| compound | symmetry | system | method | remark | result | measured |
|---|---|---|---|---|---|---|
| nitrogen | P6_3/mmc | under uniaxial strain of +3% in the [11-20] direction | DD-PBE0 | - | calculated bandgap energy 14.49 eV | N2 (Pa-3): optical gap = 8.5 eV (film, 6 K, VUV absorption) |
| ScAl2B2N5 | Imm2 | lattice fixed to that of GaAl2B2N5 | HSE06 | - | mean nearest-neighbour (NN) spacing 1.681 angstrom; mean distance between the scandium site and the 4 closest atoms 2.015 angstrom | - |
| Mg2ZrTiO6 | C2/m | - | SCAN+rVV10 | - | calculated minimum direct energy gap 2.766 eV | - |
| BaSrGeTe5 | P1 | - | optB88-vdW | doubtful: it includes the strain energy of another functional's geometry | E_form -0.84 eV atom⁻¹ | - |
| epsilon-Ag3Sn | Pmmn | under uniaxial strain of +1.5% in the [010] direction | PET-MAD-S 1.6 (machine-learned potential) | - | mean atomic volume 18.9 Å³/atom | unstrained Ag3Sn (Pmmn): volume = 18.49 Å³/atom (diffraction) |
| NaAg3Br3I | Cm | - | r2SCAN+D3(BJ)-ATM | doubtful: it includes the strain energy of another functional's geometry | ΔH_mix relative to Ag4Br3I (I-42m) and Na4Br3I (I-42m) 0.837 meV per atom | - |
| CaNiGeSi2 | I4mm | - | HISS | - | DOS within ~0.2 eV of EF 0.221 states/eV per atom | - |
| TiNiAl2 | Cmcm | - | PBEsol | - | calculated bandgap energy 0.00 eV | - |
| MgZrPdAg | F-43m | - | PET-OMAD-S (machine-learned potential) | - | E_form -0.43 eV atom⁻¹ | - |
| Ge3PO4F3 | P1 | - | r2SCAN | - | CBM effective mass 1.35 m_0 | - |
| BaCuO2 | P4/mmm | - | PBEsol | without LO-TO splitting | highest optical phonon frequency at Γ 442 cm⁻¹ | - |
| SrPdAs | I4_1md | - | r2SCAN | - | DOS within ~0.4 eV of EF 0.423 states/eV per atom; ω_max(Γ) of the simulation cell 212.9 cm⁻¹ | - |
| magnesium metasilicate | R32 | - | HSE06 | - | CBM effective mass 0.39 m_0 | - |
| RhPtNi2Cu4 | Fmm2 | - | LDA | doubtful: it includes the strain energy of another functional's geometry | E_form 0.03 eV atom⁻¹ | - |
| Ti3CuN | P6_3/mmc | - | PBEsol | without LO-TO splitting | highest optical phonon frequency at Γ 827 cm⁻¹ | - |
| Ba5In | P4/mmm | (100) biaxial strain, ε = +1.2% | HSE12 | - | calculated bandgap energy 0.00 eV | - |
| SrCa2Au3 | P4/mmm | - | r2SCAN | - | DOS within ~0.2 eV of EF 0.649 states/eV per atom; direction-averaged ωp 5.902 eV; basal-plane Drude plasma energy ħω_p 6.147 eV; intraband plasma frequency ωp (E ∥ c) 5.377 eV; ⟨ρλ⟩ (orientational average) 10.70 10⁻¹⁶ Ω m²; ab-plane ρ × λ 10.07 10⁻¹⁶ Ω m² | - |
| Rb2LuGaBr5Cl | P1 | - | PBEsol | - | average distance between Cl and its 2 nearest neighbours 2.750 angstrom | - |
| RuSn2 | I4/mcm | (110) biaxial strain, ε = -2% | PET-OMAD-S (machine-learned potential) | - | mean atomic volume 18.7 Å³/atom | unstrained RuSn2 (I4/mcm): volume = 19.37 Å³/atom (diffraction) |
| AgGaSnO4 | I-4 | - | r2SCAN | doubtful | direction-averaged hole mass mh (harmonic mean) 3.035 m_0 | - |
| Al5P3As2 | I-4m2 | - | r2SCAN | - | ρ 2.924 g/cm3; mean nearest-neighbour (NN) spacing 2.396 angstrom; lattice constant a 3.931 angstrom; unit-cell parameter c 27.76 angstrom; mean distance between the aluminum site and the 4 closest atoms 2.407 angstrom | - |
| RbTaF6 | Fm-3m | - | PBEsol | doubtful | CBM effective mass 7.63 m_0 | - |
| ZnCdSn2O6 | R3 | - | r2SCAN | - | total (electronic + ionic) dielectric constant 15.0 | - |
| Ca2AlTaO6 | R-3 | - | MS0 | doubtful | direction-averaged hole mass mh (harmonic mean) 2.704 m_0 | - |